Simulation summary

Q: What does GGA-PBEsol give for insoluble anhydrite (calcium sulfate) (+1.6% uniaxial strain along [100], other dimensions held)?
A: The total energy per atom referenced to zero strain is 0.833 meV atom⁻¹ and the tension-positive uniaxial stress is 1.847 GPa.

Q: What does r²SCAN give for FeSb2F12 (I-42d)?
A: The calculated gap between occupied and unoccupied bands at the sampled k-points (may overestimate the band gap, reported as 0 below 0.1 eV) is 0.94 eV.

Task: estimate the GGA-PBEsol result for Ti<sub>2</sub>ZrHfSi<sub>4</sub> (Pmmm).
Answer: unit cell dimension a 3.737 Å, b 4.443 Å, c-axis lattice parameter 7.600 Å, calculated density 6.287 g cm⁻³ and nearest-neighbor distance averaged over all atoms 2.629 Å

Q: What does GGA-PBEsol give for wurtzite BeO (P63mc) (+3% uniaxial strain along [0001], other dimensions held)?
A: The ε<sub>s</sub> is 7.4.
Experimentally, unstrained BeO (P63mc) has a static permittivity of 6.8 (ceramic).

Q: What does PET-OMat-S (machine-learned potential) give for HfTaNbN3 (Imm2)?
A: The cell volume per atom is 11.2 Å³/atom.

Q: What does DFT-LDA give for BiInCs<sub>2</sub>F<sub>6</sub> (Fm-3m)?
A: The minimum optical phonon frequency ω<sub>min</sub> at the Γ point (imaginary modes negative) is -89.32 cm⁻¹.

Q: What does DFT-LDA give for an isolated sheet of Pb<sub>2</sub>Si<sub>4</sub>As<sub>3</sub>P<sub>3</sub> (on the lattice of Si4Ge2As3P3) (remark: doubtful)?
A: The E<sub>vac</sub> − E<sub>CBM</sub> is 4.18 eV.

Task: estimate the r²SCAN result for indium antimonide-I.
Answer: cell volume per atom 35.2 Å³/atom
Experiment gives it a volume of 34.12 Å³/atom (diffraction).